Hf3CO2 in Immm, +2% biaxial strain in the (001) plane
functional: CHGNet 0.3.0 (machine-learned potential)
lowest optical phonon at the zone centre (negative if imaginary): -142.1 cm⁻¹

Ge2S2SeTe in P3m1, No. 156
functional: rVV10
volume: 23.5 Å³ per atom

Ag3PS4 in Pmn2_1, No. 31, +0.5% equibiaxial strain in (100)
functional: DFT-PBEsol
remark: doubtful
static dielectric constant: 10.1

ordered CaS0.75Se0.25 in P4/mmm, No. 123, at a pressure of 0.5 GPa
functional: r²SCAN+D4
volume: 23.5 Å³ per atom

LiInS2 in I41/amd
functional: DFT (r2SCAN)
mean electron effective mass: 0.48 electron masses

ordered Sn0.1Si0.3Ge0.6 in Cm, No. 8, [010], [100] shear strain component = +2.25%
functional: DFT-PBEsol
energy relative to the unstrained cell: 1.376 meV/atom
shear stress: 0.855 GPa

Pb7Sn3 in C2/m, No. 12, under biaxial strain of +2% in the (001) plane, other dimensions fixed
functional: PET-OMAD-S (machine-learned potential)
energy relative to the unstrained cell: 6.390 meV/atom
mean in-plane stress, positive in tension: 1.676 GPa

K2SrTa2O7 in I4/mmm, No. 139, at a pressure of 3 GPa
functional: DFT-PBEsol
static dielectric constant: 40.2

BeS in P4_2/mnm, No. 136, +3% equibiaxial strain in (001)
functional: DFT (r2SCAN)
lattice constant a: 6.089 Å
lattice constant c: 3.415 Å
density: 2.155 g/cm³
mean distance to the nearest neighbour: 2.102 Å
shortest distance from S to its first shell of neighbours: 2.102 Å
longest distance from S to its first shell of neighbours: 2.180 Å
measured: unstrained BeS (cubic, F-43m): density 2.36 g/cm³ (298 K)

ZrNbSe4 in P2/m, No. 10
functional: DFT (LDA)
volume: 21.6 Å³ per atom

ZrPd2Ga in Fm-3m, No. 225
functional: sX-LDA
density of states within about 0.2 eV of the Fermi level: 0.589 states/eV per atom
mean Fermi velocity: 4.730 10⁵ m/s

LaAg4In in Cmmm, No. 65
functional: hybrid DFT (HSE06)
elastic Debye temperature: 229.3 K

zinc-blende SiGe in F-43m, +1.2% biaxial strain in the (110) plane
functional: DFT (r2SCAN)
volume: 21.7 Å³ per atom

BaSr2MgSi2O8 in P-3m1, No. 164
functional: CAM-B3LYP
calculated smallest direct gap: 10.09 eV

TiIrRuSn in I-4m2, No. 119
functional: DFT (LDA)
density of states within about 0.2 eV of the Fermi level: 0.322 states/eV per atom
mean Fermi velocity: 5.718 10⁵ m/s

RbKZn2P2 in P-3m1
functional: revTPSS
hole mass (harmonic mean over directions): 0.195 m_e

BaIrH6 in R-3m, No. 166
functional: DFT (r2SCAN)
density of states within about 0.2 eV of the Fermi level: 0.531 states/eV per atom
spin polarisation near the Fermi level: -96.47 %
largest spin moment on one atom: 0.501 μB

CuGePSe in R3m, No. 160
functional: revTPSS
remark: doubtful: it includes the strain energy of another functional's geometry
formation energy: -0.07 eV per atom

K2PdBr4 in I4/mmm, No. 139
functional: DSH
calculated band gap: 4.54 eV
measured: K2PdBr4 (P4/mmm): optical gap 1.82 eV (single crystal, 8 K, optical absorption)

Zr3Ag in Pm-3n, on the lattice of Zr3Zn
functional: DFT (r2SCAN)
mean distance to the nearest neighbour: 2.824 Å
mean distance from the Ag site to its 12 nearest neighbours: 3.067 Å

Ga8P4As3Sb in P3m1, No. 156
functional: hybrid DFT (HSE06)
calculated smallest direct gap: 0.429 eV
hole mass (harmonic mean over directions): 0.223 m_e

Al3N2As in P3m1, No. 156
functional: DFT (r2SCAN)
remark: without LO-TO splitting
highest zone-center phonon frequency: 761 cm⁻¹

IrAsO4 in I4_1md, No. 109
functional: rMS-RPBEl
calculated band gap: 0.00 eV

VAl in R-3m, No. 166
functional: r²SCAN-L
volume: 14.3 Å³ per atom

CaCdH2O2F2 in Pm, No. 6
functional: rMS-RPBEl
remark: doubtful
hole mass (harmonic mean over directions): 2.613 m_e

ZnSnCl6 in R-3, on the lattice of CdSnCl6
functional: DFT (r2SCAN)
lowest optical phonon at the zone centre (negative if imaginary): 45.53 cm⁻¹

Y2Sc2Se3S in Pm, -1% biaxial strain in the (001) plane
functional: DFT (r2SCAN)
lowest optical phonon at the zone centre (negative if imaginary): 100.9 cm⁻¹

VMo in Cmm2, No. 35
functional: DFT (r2SCAN)
electron-phonon coupling constant λ: 0.472
electrons' mean free path at 300 K: 7.695 nm

Sr2Mg3O5 in Immm, No. 71, uniaxial ε_[001] = +1.6%, ε_⊥ = 0
functional: HISS
remark: without LO-TO splitting
highest zone-center phonon frequency: 604 cm⁻¹

CdHgZn2Se4 in Amm2, No. 38
functional: PET-OMat-S (machine-learned potential)
bulk modulus: 49 GPa

InAl3As2Sb2 in R3m, No. 160, at a pressure of 6 GPa
functional: DFT (LDA)
lowest optical phonon at the zone centre (negative if imaginary): 35.79 cm⁻¹

Mg6Pd2Zn in P-3m1
functional: TM
volume: 17.4 Å³ per atom